DFT results

Q: What does DFT-r2SCAN give for BrCl4CsTh (Pnma, No. 62)?
A: The calculated band gap is 4.32 eV.

Q: What does DFT-PBE give for magnesium metasilicate (Pnma, No. 62)?
A: The shear modulus is 156 GPa and the Young's modulus is 382 GPa.
As measured, MgSiO3 (Pnma) has a shear modulus of 175 GPa (orthorhombic perovskite (Pbnm), 300 K, Brillouin light scattering). As measured, MgSiO3 (phase not stated) has a Young's modulus of 90 GPa (ceramic).

Task: estimate the DFT-r2SCAN result for fluorite-type lutetium dihydride.
Answer: density 9.45 g/cm³, cohesive energy 3.76 eV/atom and states at Fermi level 0.18 per eV per atom
As measured, LuH2 (Fm-3m) has a density of 9.22 g/cm³ (fluorite).

Task: estimate the DFT-r2SCAN result for TaIrP (Pnma).
Answer: volume 14.3 Å³/atom

Q: What does DFT-r2SCAN give for Au4Ce3Si4 (Immm, No. 71)?
A: The density is 9.48 g/cm³, the energy above competing phases is -9 meV/atom, the cohesive energy is 4.81 eV/atom and the states at Fermi level is 0.42 per eV per atom.

Q: What does DFT-r2SCAN give for AgSTl (P63/mmc, No. 194)?
A: The density is 7.80 g/cm³, the energy above competing phases is 16 meV/atom and the cohesive energy is 2.92 eV/atom.

Q: What does DFT-PBE give for Be2Cu7Si7Y4 (P1, No. 1)?
A: The shear modulus is 72 GPa and the Young's modulus is 178 GPa.

Q: What does r2SCAN+rVV10 give for Br3RbRu (Pm-3m, No. 221) (no spin)?
A: The volume is 27.0 Å³/atom.

Q: What does r2SCAN+D4 give for Br3C2N3 (P21, No. 4)?
A: The volume is 20.9 Å³/atom.

Q: What does DFT-r2SCAN give for Ac3Bi2Sb (P4/nmm)?
A: The density is 8.34 g/cm³, the energy above competing phases is 1 meV/atom, the cohesive energy is 4.32 eV/atom and the states at Fermi level is 0.021 per eV per atom.

Task: estimate the r2SCAN+U result for CrCsF3 (P3121, No. 152).
Answer: density 4.85 g/cm³ and energy above competing phases 58 meV/atom

Q: What does DFT-r2SCAN give for NaO2Tl (I41/amd, No. 141)?
A: The net moment is 0.00 μB/atom.

Q: What does r2SCAN0 give for Cs3Ca2Br4Cl3 (I4/mmm)?
A: The calculated band gap is 6.88 eV.

Q: What does DFT-HSE06 give for AsP3Tc (P-1, No. 2)?
A: The calculated least direct gap is 1.09 eV.

Task: estimate the DFT-r2SCAN result for B6MgNb2 (P6/mmm, No. 191).
Answer: density 5.41 g/cm³, cohesive energy 6.34 eV/atom and states at Fermi level 0.29 per eV per atom

Task: estimate the r2SCAN+U result for CuMg4Ni2O8 (P-1, No. 2).
Answer: volume 9.7 Å³/atom

Q: What does r2SCAN+U give for ZnCoGe2O6 (C2/c)?
A: The density is 5.43 g/cm³ and the energy above competing phases is 38 meV/atom.

Task: estimate the r2SCAN+rVV10 result for NaGaIrO5 (C2/c).
Answer: largest atomic moment 1.00 μB, magnetisation 0.00 T and lead of parallel spins over the best other order -101 meV per magnetic atom

Task: estimate the DFT-PBE result for B4FeSc (Cmmm, No. 65) (no spin).
Answer: bulk modulus 233 GPa

Q: What does PBE0 give for CsSbF6 (P3m1)?
A: The net moment is 0.00 μB/atom.

Task: estimate the DFT-PBE result for Y3Os8B6 (Fmmm).
Answer: volume 13.7 Å³/atom

Task: estimate the DFT-PBE result for BeW3 (Pm-3n, No. 223).
Answer: net moment 0.00 μB/atom

Task: estimate the DFT-r2SCAN result for NiTiV (Cmcm, No. 63) (no spin).
Answer: density 6.47 g/cm³, cohesive energy 4.88 eV/atom and states at Fermi level 1.469 per eV per atom

Q: What does DFT-HSE06 give for half-Heusler BiLiMg (F-43m, No. 216)?
A: The calculated band gap is 0.66 eV.
In the lab, BiLiMg (F-43m) shows a band gap of 0.4 eV (antifluorite type).